First-principles data

According to BLYP, RhLiRb2F6 in Fm-3m has a calculated bandgap of 2.03 eV.

At the DFT-HSE06 level, TaGdO4 in P2/c (sheared by +1.5% between the [010] and [100] axes) shows a largest single-site spin moment (m_max) of 6.939 μB, a ΔE vs. the undeformed cell of 0.645 meV per atom and a shearing stress (τ) of 1.088 GPa.

In experiments on Ga0.25Al0.75N (alloy, wurtzite, P63mc), the band gap is 5.25 eV (film, 300 K, deep-UV photoluminescence). At the evGW0@r²SCAN level, ordered Ga0.25Al0.75N in P-43m shows a calculated min. direct gap of 5.112 eV.

According to PET-OMat-S (machine-learned potential), ScTiInAl in I4/mmm has a bulk modulus of 79 GPa.

According to DFT-r2SCAN, Ca3MgO4 in Cmmm has a lowest Γ-point phonon frequency excluding acoustic modes (imaginary reported as negative) of 129.3 cm-1, an isotropic average of the lattice thermal conductivity tensor at 300 K of 7.894 W/m·K and an isotropic average of the lattice thermal conductivity tensor at 300 K in the absence of isotopic disorder of 7.976 W/m·K.

According to HSE06+D3(BJ), Nb3TiS8 in R3m has a magnetization M of 0.25 μB/atom.

According to DFT-HSE06, η-Sn4Au in Ccce (under uniaxial strain of +1.6% in the [100] direction) (remark: without LO-TO splitting) has a maximum zone-center phonon frequency (no LO-TO splitting) of 140 cm-1.

In experiments on unstrained Pb3O4 (minium, P42/mbc), the highest zone-centre phonon is 548 cm⁻¹ (powder, 295 K, micro-Raman). At the DFT-r2SCAN level, Pb3O4 in Pbam (+1.5% biaxial strain in the (100) plane) (remark: without LO-TO splitting) shows a maximum zone-center phonon frequency (no LO-TO splitting) of 506 cm-1.

According to r²SCAN+D3(BJ), Pt2HfSe3Te3 in P3m1 has a mean atomic volume of 24.5 Å3/atom.

According to DFT-PBEsol, Al4RhRu3 in Pmmm has a lowest Γ-point phonon frequency excluding acoustic modes (imaginary reported as negative) of 106.5 cm-1, an electron-phonon interaction constant lambda of 0.303 and an electron mean free path λ (300 K) of 9.529 nm.

According to MS-B86bl, Ir in I4/mmm has a D(E) averaged from about 0.2 eV below to about 0.2 eV above E_F of 1.126 states/eV per atom and a Fermi-surface average of v_F of 6.747 10⁵ m/s.

According to LAK, VCrB in Ima2 (remark: doubtful: it includes the strain energy of another functional's geometry) has a formation energy referenced to the I4/mcm phases of Cr2B and V2B of -14.47 meV per atom.